Calculated properties

Crystal; Space group; System; experimental value; Theory; Remark; Volume per atom [Å^3/atom]
Sn2ZrSe6; R-3; -2.4% (0001) biaxial strain; -; r²SCAN+D3(BJ); -; 25.7
cubic cadmium sulphide; F-43m; +0.5% (110) biaxial strain; unstrained CdS (F-43m): volume 24.81 Å³/atom (diffraction); DFT-r2SCAN; -; 25.6
Mn2InSn; P4/mmm; -; -; DFT-HSE06; "not the ground state; doubtful"; 21.0
Cu2Sb-type manganese aluminum germanide; -; at 20 GPa; MnAlGe (P4/nmm) at ambient pressure: volume 15.15 Å³/atom (diffraction); DFT-PBEsol; -; 12.8